O4TiV [#7], under biaxial strain of -1.5% in the (010) plane / PBEsol / cell length a: 5.333 Å / lattice parameter b: 4.640 Å / unit cell dimension c: 5.318 Å / density: 4.539 g/cm³ / average nearest-neighbor distance ⟨dNN⟩: 1.870 Å / minimum first-shell coordination distance d_min of Ti: 1.884 Å
O2SnZn [#11], under 9 GPa pressure / PBE+D3(BJ) / cell length a: 4.620 Å / lattice parameter b: 3.253 Å / unit cell dimension c: 7.104 Å / density: 6.759 g/cm³ / average nearest-neighbor distance ⟨dNN⟩: 2.034 Å
CrNSiTi [#160], under biaxial strain of +2% in the (0001) plane / PBEsol / cell length a: 2.959 Å / unit cell dimension c: 18.38 Å / density: 5.073 g/cm³ / average nearest-neighbor distance ⟨dNN⟩: 2.134 Å / minimum first-shell coordination distance d_min of Cr: 1.948 Å / longest center-to-vertex distance in the Cr coordination polyhedron: 1.948 Å
ordered Hf0.5Zr0.5C [#166] / PBEsol / cell length a: 3.280 Å / unit cell dimension c: 16.07 Å / density: 9.778 g/cm³ / average nearest-neighbor distance ⟨dNN⟩: 2.314 Å / minimum first-shell coordination distance d_min of C: 2.308 Å / longest center-to-vertex distance in the C coordination polyhedron: 2.330 Å
As5Ga8In2Sb5 [#8], under biaxial strain of -1% in the (001) plane / PBEsol / cell length a: 34.23 Å / lattice parameter b: 4.190 Å / unit cell dimension c: 7.370 Å / density: 5.575 g/cm³ / average nearest-neighbor distance ⟨dNN⟩: 2.512 Å / minimum first-shell coordination distance d_min of As: 2.417 Å
HgK2Te4Ti [#121], under biaxial strain of -1.5% in the (001) plane / PBE / cell length a: 8.725 Å / unit cell dimension c: 7.120 Å / density: 5.129 g/cm³ / average nearest-neighbor distance ⟨dNN⟩: 2.916 Å / minimum first-shell coordination distance d_min of K: 3.560 Å / longest center-to-vertex distance in the K coordination polyhedron: 3.781 Å
ZrTiSi2 [Pmc21] / PBEsol / cell length a: 3.700 Å / lattice parameter b: 5.137 Å / unit cell dimension c: 6.736 Å / density: 5.065 g/cm³ / average nearest-neighbor distance ⟨dNN⟩: 2.528 Å
NbWO5 [I4mm], at 3 GPa / PBEsol / cell length a: 5.230 Å / unit cell dimension c: 9.171 Å / density: 4.722 g/cm³ / average nearest-neighbor distance ⟨dNN⟩: 1.862 Å / minimum first-shell coordination distance d_min of Nb: 1.883 Å / longest center-to-vertex distance in the Nb coordination polyhedron: 1.925 Å
PdPt2Co3O6 [C2/m], at 16 GPa / r2SCAN / cell length a: 4.783 Å / lattice parameter b: 8.285 Å / unit cell dimension c: 6.087 Å / density: 10.97 g/cm³ / average nearest-neighbor distance ⟨dNN⟩: 1.891 Å / minimum first-shell coordination distance d_min of Co: 1.864 Å
ordered In0.5Al0.5Sb [#122], under biaxial strain of +1% in the (001) plane / PBEsol / cell length a: 6.403 Å / unit cell dimension c: 12.53 Å / density: 4.985 g/cm³ / average nearest-neighbor distance ⟨dNN⟩: 2.718 Å / minimum first-shell coordination distance d_min of Al: 2.681 Å / longest center-to-vertex distance in the Al coordination polyhedron: 2.681 Å
rhombohedral FeLaO3 [#167], under 4 GPa pressure / PBEsol / cell length a: 5.514 Å / unit cell dimension c: 13.15 Å / density: 6.982 g/cm³ / average nearest-neighbor distance ⟨dNN⟩: 2.051 Å / minimum first-shell coordination distance d_min of La: 2.370 Å / longest center-to-vertex distance in the La coordination polyhedron: 2.370 Å; vs observed: FeLaO3 (orthorhombic perovskite, Pbnm, Pnma) at ambient pressure: density = 6.705 g/cm³ (powder, XRD Rietveld refinement)
Sb16Te3 [#166], under biaxial strain of +3% in the (0001) plane / PBE+D3(BJ) / cell length a: 4.447 Å / unit cell dimension c: 103.2 Å / density: 6.569 g/cm³ / average nearest-neighbor distance ⟨dNN⟩: 2.995 Å / minimum first-shell coordination distance d_min of Te: 3.046 Å / longest center-to-vertex distance in the Te coordination polyhedron: 3.173 Å; vs observed: unstrained Sb16Te3 (R-3m): a = 4.282, c = 108.702 Å (powder, 90 K, diffraction)